DFT results

monoclinic BaTeO3 (barium tellurite) (P21/m) by GGA-PBEsol → V/N 18.1 Å3/atom; vs lab value: volume = 18.76 Å³/atom (diffraction)
NiFe, (110) film, about 10 Å thick, with Ru for the outermost Fe by WC → total magnetic moment per atom 1.36 μB per atom
(0001) C40 tungsten disilicide surface, 11.1-Å-thick slab by HSE → work function φ 4.40 eV; vs lab value: WSi2 (I4/mmm): work function = 4.7 eV (300 K)
(110) cubic Ni-Co-Al compound NiCoAl surface (F-43m), 9.7-Å-thick slab by MEAM (force field) → surface energy γ 1.11 J m⁻²